We ran MACE-MPA-0 (machine-learned potential) on hexagonal GeNi4Si (P-6m2, no. 187) and found that its volume per atom is 11.4 A^3/atom.
We ran DFT-LDA on hexagonal As2BiCd3N (P-6m2, no. 187) (at a pressure of 3 GPa) and found that its volume per atom is 24.2 A^3/atom.
As measured, BaO3Sn (Pm-3m) has a density of 7.24 g/cm³ and a = 4.116 Å (cubic). When cubic BaO3Sn is calculated with DFT (PBE), the density is 6.889 g cm⁻³, the ⟨d_NN⟩ is 2.266 Å, the unit-cell parameter a is 4.185 Å and the mean Sn-site bond distance (CN = 6) is 2.092 Å.
When Au5Sn (R32) (+1.6% biaxial strain in the (10-10) plane, other dimensions held) is calculated with DFT-LDA, the near-Fermi-level density of states (DOS, window half-width ≈ 0.2 eV) is 0.268 states/eV per atom and the average of the two in-plane principal stresses (tension taken as positive) is 5.650 GPa.
As measured, Si (Ia-3) at ambient pressure has a band gap of 0.03 eV (far-infrared transmission). We ran SCC-DFTB (tight binding) on Si (Ia-3) (at 1.5 GPa) and found that its theoretical band gap E_g is 0.00 eV.
When monoclinic AlGa2N12Sc8Y (C2/m, no. 12) is calculated with PET-OMat-S (machine-learned potential), the enthalpy of formation is -1.51 eV per atom.
Experiment gives unstrained CSi (3C (zinc blende), F-43m) a highest zone-centre phonon of 797.5 cm⁻¹ (292 K, FTIR reflectance). We ran MEAM (force field) on 2H-CSi (+2.4% (10-10) biaxial strain) (remark: without LO-TO splitting) and found that its highest Γ-point phonon frequency is 1170 cm⁻¹.
We ran SevenNet-l3i5 (machine-learned potential) on tetragonal Ba2CoNiSe4 (P4mm, no. 99) and found that its volume per atom is 24.7 A^3/atom.
We ran MACE-MPA-0 (machine-learned potential) on cubic Ca3OSn (Pm-3m, no. 221) (at the lattice parameters of Sr3SnO) and found that its shear modulus (VRH average) is 26.02 GPa, its Young's modulus (Voigt–Reuss–Hill average) is 57.43 GPa, its C11 is 46.05 GPa, its C12 is 13.21 GPa, its C44 is 35.42 GPa and its Poisson's ratio (Voigt–Reuss–Hill average) is 0.104.
When rhombohedral GaN2Sc (R3m, no. 160) (at the lattice parameters of GaAlN2) is calculated with DFT (PBEsol) (remark: without LO-TO splitting), the highest Γ-point phonon frequency is 777 cm⁻¹.
When Rb2MgZnF6 (P4/mmm) (+0.75% biaxial strain in the (001) plane) is calculated with DFT (PBEsol), the volume per atom is 13.7 A^3/atom.
We ran DFT-LDA on cubic Ga3Li (Pm-3m, no. 221) (-0.8% (111) biaxial strain) (remark: without LO-TO splitting) and found that its highest Γ-point phonon frequency is 338 cm⁻¹.